Calculated properties

Q: What does hybrid DFT (HSE06) give for Cd4HgTe5 (space group R3m) (+3% shear strain between [11-20] and [0001])?
A: The theoretical band gap is 0.95 eV.
When unstrained Cd4HgTe5 (alloy, F-43m) is measured, the band gap is 1.05 eV (300 K, optical transmission).

Q: What does evGW@r²SCAN give for orthorhombic PbHgS2 (space group Pmc2_1) (constrained to the CdHgS2 lattice)?
A: The theoretical band gap is 1.51 eV.

Q: What does hybrid DFT (HSE06) give for SnTiO3 (space group P21/m) (on the lattice of PbTiO3)?
A: The theoretical band gap is 3.18 eV.
In the lab, unstrained SnTiO3 (R-3) shows a band gap of 1.82 eV (powder, diffuse reflectance).

Q: What does hybrid DFT (HSE06) give for trigonal ordered Mg0.25Zn0.75Se0.75Te0.25 (space group P3m1) ((11-20) biaxial strain, ε = -0.5%)?
A: The theoretical band gap is 1.51 eV.

Q: What does TASK give for chalcopyrite CuAlTe2?
A: The theoretical band gap is 2.23 eV.
In the lab, CuAlTe2 (I-42d) shows a band gap of 2.06 eV (approximate).

Q: What does optB86b-vdW give for tetragonal WRu2Ni (space group P4/mmm) (uniaxial strain ε = -2% along [001])?
A: The theoretical band gap is 0.00 eV.

Task: estimate the DD-RSH-CAM result for monoclinic ordered Rb0.5Cs0.25K0.25AgTe (space group C2/m).
Answer: theoretical band gap 1.67 eV

Task: estimate the hybrid DFT (HSE06) result for rhombohedral TiTa3Zr2N6 (space group R32).
Answer: theoretical band gap 0.00 eV

Task: estimate the hybrid DFT (HSE06) result for tetragonal AgInCl4 (space group I-4) (P = 1.5 GPa).
Answer: theoretical band gap 3.96 eV

Q: What does PBEsol+D3 give for tetragonal GaAl2P2As (space group I-4m2) (uniaxial strain ε = +1.5% along [110])?
A: The theoretical band gap is 1.33 eV.

Task: estimate the hybrid DFT (HSE06) result for LiSc2NbO6 (space group R3).
Answer: theoretical band gap 5.41 eV

Task: estimate the DFT (PBEsol) result for zinc-blende MgSe ([001], [110] shear strain component = +2.4%).
Answer: theoretical band gap 2.44 eV
In the lab, unstrained MgSe (zincblende, F-43m) shows a band gap of 4.0 eV.